DFT results

With HSE06, we obtain for V(S) in hexagonal KNbS2 (space group P63/mmc) a (1-/0) acceptor level above the valence band of 0.98 eV and a (1-/0) acceptor level below the conduction band of 0.30 eV. With HSE06, we obtain for Nb(Zr) in triclinic Lu4Zr3O12 (space group P1) (site at 0.39 0.69 0.86, multiplicity 1, Wyckoff letter a) (remark: further charges may be stable) a (0/1+) donor level above the valence band of 3.89 eV, a (0/1+) donor level below the conduction band of 2.07 eV, a (1-/0) acceptor level above the valence band of 4.89 eV, a (1-/0) acceptor level below the conduction band of 1.07 eV, a (3-/1-) transition level above the valence band of 5.41 eV and a (3-/1-) transition level below the conduction band of 0.54 eV. With HSE06, we obtain for the (121) surface of C10H12Br10S8 (space group P-1) (ending in H over H and C3H2S4Br4, from the bulk band edges) an ionisation energy of 6.0 eV. Calculations on a (010) slab of orthorhombic Pt2NiGe (space group Fmmm) (outermost layer Pt2Ge2, subsurface Ni) with r2SCAN yield a work function of 4.8 eV. With r2SCAN+rVV10 with HSE06 band edges, we obtain for Ta(In) in zinc-blende indium arsenide (space group F-43m) (under the most favorable growth conditions for the defect) (remark: further charges may be stable) an energy of defect formation with the Fermi level at the gap centre of 1.98 eV. Calculations on the (041) surface of BaVN2 (space group Cmce) (ending in Ba over half a plane of N and 2 N) with r2SCAN yield an isotropic surface stress f (tensile positive) of 0.1 N/m. Calculations on a (110) slab of cubic Ba2YbSbO6 (space group Fm-3m) (outermost layer 2 O, subsurface Ba2YbSbO2, from the bulk band edges) with r2SCAN yield an ionisation energy of 5.7 eV. With r2SCAN with HSE06 band edges, we obtain for V(F) in β-aluminum fluoride (Wyckoff site 8g, x = 0.22, y = 0.73, z = 0.25) an unpaired electron number in the q = +1 state of 0.00, an unpaired electron number in the q = 0 state of 1 and an unpaired electron number in the q = -1 state of 0.00. With r2SCAN+rVV10, we obtain for the random-alloy phase of PbSe1−xSx (x = 0.622) (space group Fm-3m) an average first-neighbour Pb–Se interatomic distance of 3.05 Å and an average first-neighbour Pb–S interatomic distance of 2.99 Å. Calculations on the (100) surface of Be2Ge2As3P (space group C2) (ending in half a plane of As over BeGe) with r2SCAN yield an outward relaxation of surface As atoms relative to the slab center of 0.06 Å. With DD-RSH-CAM, we obtain for V(Cd) in rhombohedral CdInSbTe (space group R3m) (remark: further charges may be stable) a (2-/1-) double acceptor level above the valence band of 0.49 eV and a (2-/1-) double acceptor level below the conduction band of 0.49 eV. With r2SCAN, we obtain for double perovskite Ba2NiOsO6 a μ_0M_s of 0.36 T and a spin polarization ratio at the Fermi level of 100 %. Experimentally, Ba2NiOsO6 (P-3m1) has a saturation moment per atom of 0.071 μB (powder, 5 K, SQUID isothermal magnetization). With r2SCAN+rVV10, we obtain for a (001) slab of orthorhombic BaLaAgS3 (space group Cmcm) (outermost layer half a plane of BaAgS, subsurface S, from the bulk band edges) a conduction band minimum below the vacuum level of 2.8 eV. Calculations on V(O) in monoclinic Sr2Hf3O8 (space group C2/m) (atomic position 4i: 0.4, 0, 0.54) with r2SCAN with HSE06 band edges (remark: further charges may be stable) yield a zero-phonon line for hole capture in charge state +1 of 3.32 eV, a Franck–Condon shift for hole capture at charge +1 of 1.18 eV, a mean phonon energy of the q → q + 1 hole-capture transition with q = +1 of 45 meV, a lower-bound estimate of the Huang–Rhys parameter S for hole trapping in charge state +1 of 25.8, a classical barrier height Eb for nonradiative h⁺ capture at q = +1 of 0.97 eV and a peak emission energy Eem for hole capture at charge +1 (if radiative) of 2.14 eV. Calculations on Cl on O's site in rhombohedral LaAlO3 (space group R-3c) (in the growth that favours it most) with r2SCAN with HSE06 band edges (remark: further charges may be stable) yield a formation energy (charge +1, Fermi level at VBM) of -0.31 eV. Calculations on I vacancy in PtI3 (space group C2/c) (site 8f at 0.13 0.43 0.14, in equilibrium with the phases into which the crystal would decompose) with r2SCAN+rVV10 with HSE06 band edges yield an energy of defect formation with the Fermi level at the gap centre of 0.80 eV.